DFT results

C14 YbOs2, Yb-site Ta, 1 in 12 by hybrid DFT (HSE06) => ΔE_sub -0.6 eV
Rb2RuCl5Br in I4mm, (100) surface, 7.0 Å film by SevenNet-0 (machine-learned potential) => E_surf 0.1 J/m^2
PtAu(100) in Cmmm, #65, 9.7 Å film by DFT (r2SCAN) => E_surf 1.9 J/m^2
AsP in C2/m, sheet, 1 layer by mBEEF => calculated lowest direct band-gap energy E_dir 2.328 eV [measured: bulk P0.5As0.5 (alloy, Cmce): band gap 0.26 eV (absorption edge from polarised infrared reflection)]
TiCoGe, (10-10)-oriented film, about 10 Å thick (on the ordered crystal's own axes), with Ni for the outermost Co by DFT (PBEsol) => mean NN distance 2.395 Å, vertical distance between the top and bottom atoms 9.235 Å, shortest interatomic distance between a substituted site and the remainder of the film 2.337 Å
ordered Rb1.5K0.5AgSb in Pm, #6, K-site Sr, 1 in 4 by r2SCAN+D3(BJ)-ATM+SOC (remark: doubtful: it includes the strain energy of another functional's geometry) => ΔE_sub 0.3 eV
VSi2 in I4/mmm, #139 by DFT (r2SCAN) => length of lattice vector a 3.119 Å, cell parameter along the c axis 7.746 Å
K4NiO4 in C2/m by hybrid DFT (HSE06) => calculated E_gap 1.5 eV